Compound  Space group  System  Method  Remark  Result  observed
titanium monosilicide (TiSi)  Cmmm  pressurized to 5 GPa  DFT (r2SCAN)  -  volume 13.9 Å³ per atom  -
AuCuSn2  P-6m2  +0.8% (0001) biaxial strain  DFT-PBE  -  lattice constant a 4.344 Å; lattice constant c 10.65 Å; density 9.499 g/cm³; mean distance to the nearest neighbour 2.688 Å; shortest distance from Cu to its first shell of neighbours 2.468 Å; longest distance from Cu to its first shell of neighbours 2.795 Å  -
GeSc2Te4  Cccm  -  DFT-PBE  -  formation energy -0.80 eV per atom  -
ZrSiO4  P321  on the lattice of GeSiO4  DFT (r2SCAN)  -  electron effective mass 0.60 electron masses  -
Al3PAsSb  Imm2  -  DFT (LDA)  doubtful  electron effective mass 0.33 electron masses  -
rhombohedral nickel(II) sulfide  -  -  MACE-MPA-0 (machine-learned potential)  -  volume 13.9 Å³ per atom  volume = 13.96 Å³/atom (diffraction)
Ga2SeS  R3m  at 6 GPa  PBE+D3(BJ)  -  volume 20.4 Å³ per atom  -
TiVO4  Cm  uniaxially strained by +2% along [010]  DFT-PBE  -  longest distance from Ti to its first shell of neighbours 2.148 Å; mean transverse strain -0.550 %  -
cadmium (Cd)  Fm-3m  -  DFT-PBEsol  doubtful  volume 20.7 Å³ per atom  Cd (P63/mmc): volume = 21.59 Å³/atom (diffraction)
W4NS  I-4m2  -  DFT-PBEsol  -  density of states within about 0.2 eV of the Fermi level 0.800 states/eV per atom  -
Sn2Sb2Se5  Cm  -3% uniaxial strain along [100]  DFT (r2SCAN)  -  longest distance from Se to its first shell of neighbours 3.259 Å; mean transverse strain 0.634 %  -
3C-SiC  F-43m  +2% biaxial strain in the (111) plane  GW (G0W0 from PBE)  -  calculated band gap 2.00 eV  unstrained SiC (β (cubic, diamond-type), F-43m): band gap = 2.2 eV
CuBeCl4  P-4m2  -  PBE+D3(BJ)  -  formation energy -0.97 eV per atom  -
lanthanum scandate (LaScO3)  P3m1  -  WC  -  formation energy -3.52 eV per atom  -
VAl2Ge  P4/mmm  -  SevenNet-l3i5 (machine-learned potential)  -  lowest optical phonon at the zone centre (negative if imaginary) 113.3 cm⁻¹  -
ottemannite tin sesquisulfide  -  +3% (010) biaxial strain  DFT (r2SCAN)  -  hole mass (harmonic mean over directions) 0.813 m_e  -
lead tungstate (PbWO4)  I41/amd  -  DFT-PBE  -  bulk modulus 61 GPa  PbWO4 (I41/a): bulk modulus = 67 GPa
TiPd2Zn  P4/mmm  -  DFT-PBEsol  -  density of states within about 0.2 eV of the Fermi level 0.894 states/eV per atom; mean Fermi velocity 2.759 10⁵ m/s  -
In2AlP2As  Imm2  -  PBE0@PBE  -  calculated smallest direct gap 2.362 eV  -
ordered Hf0.5Zr0.5Si  P21/m  +0.5% (001) biaxial strain  DFT-PBE  -  density of states within about 0.2 eV of the Fermi level 0.242 states/eV per atom; energy relative to the unstrained cell 0.675 meV/atom; mean in-plane stress, positive in tension 1.352 GPa  -
Ta  Im-3m  at 2 GPa  MACE-MPA-0 (machine-learned potential)  -  bulk modulus 218 GPa  Ta (Im-3m) at ambient pressure: bulk modulus = 200 GPa (300 K)
cubic perovskite calcium zirconate  -  -  DFT (r2SCAN)  -  volume 13.8 Å³ per atom  volume = 12.99 Å³/atom (diffraction)
ordered InSe0.5S0.5  P3m1  P3m1 ordering, 33% unlike pairs  PET-OMat-S+D3(BJ) (machine-learned potential)  -  volume 27.9 Å³ per atom  -
cubic titanium dioxide  Fm-3m  -  PBE+SOC  -  calculated band gap 1.12 eV  TiO2 (phase not stated): band gap = 3.03 eV (300 K)
CdSb2  Pna21  -  DFT-PBE  -  lowest optical phonon at the zone centre (negative if imaginary) 28.87 cm⁻¹  -
ordered TiPtSi0.5Ge0.5  P-4m2  uniaxially strained by -1.2% along [100]  DFT (r2SCAN)  -  volume 17.1 Å³ per atom  -
LiCoO2  P4/mmm  -  PBE+U  -  magnetic moment 0.92 μB per atom  -
inverse trirutile Mn2TeO6  P42/mnm  uniaxially strained by -3% along [110]  DFT-PBEsol  -  mean transverse strain 0.487 %  -
TiMo2CrB4  Amm2  +2% biaxial strain in the (100) plane  DFT-PBE  -  density of states within about 0.2 eV of the Fermi level 0.541 states/eV per atom; spin polarisation near the Fermi level 11.33 %; largest spin moment on one atom 0.601 μB; energy relative to the unstrained cell 13.82 meV/atom; mean in-plane stress, positive in tension 10.85 GPa  -
L12 Fe3Ni  Pm-3m  -  SevenNet-0 (machine-learned potential)  -  shear modulus (Hill average) 34.45 GPa; Young's modulus (Hill average) 96.86 GPa; elastic constant C11 175.0 GPa; elastic constant C12 169.2 GPa; elastic constant C44 101.2 GPa; Poisson's ratio (Hill average) 0.406  -
SiO2  Ama2  +1% biaxial strain in the (100) plane  DFT-PBEsol  -  hole mass (harmonic mean over directions) 3.896 m_e; energy relative to the unstrained cell 0.348 meV/atom; mean in-plane stress, positive in tension 0.651 GPa  -
ordered Cd0.5Hg0.5S  P3m1  -  MACE-MPA-0+D3(BJ) (machine-learned potential)  -  volume 25.7 Å³ per atom  -